Calculated properties

zirconium titanate (ZrTiO₄) [Pmn2₁], (100) slab, 7.8 Å film by DFT-HSE06 -> calculated band gap 5.47 eV [experiment: bulk ZrTiO4 (alloy, Pbcn): band gap 3.65 eV (diffuse reflectance at room temperature)]
MgZnF4 [Cmmm], (100) surface, 13.4 Å film by HSE06@PBE -> calculated band gap 6.58 eV
Ag, (001) film, about 12 Å thick, with Pt for the outermost Ag by DFT-PBE -> calculated band gap 0.00 eV
MoPAs [Cmc2₁], (010) slab, 11.6 Å film by DFT (LDA) -> calculated band gap 0.00 eV
Tl₃NbS₂Se₂ [Fmm2] by HSE06@PBE -> calculated band gap 2.51 eV
diamond-cubic Ge [Fd-3m] by HSE03 -> calculated band gap 0.62 eV
MgTe₃ [P4̄2₁m], (100) slab, 11.7 Å film by DFT-HSE06 (remark: doubtful: the cells may differ in a second way, such as a distortion that only some of them made, so their differences needn't come from the stated change) -> calculated band gap 1.32 eV
BiSb₃Se₂TeS₃, atomically thin sheet by PW91 -> calculated band gap 0.74 eV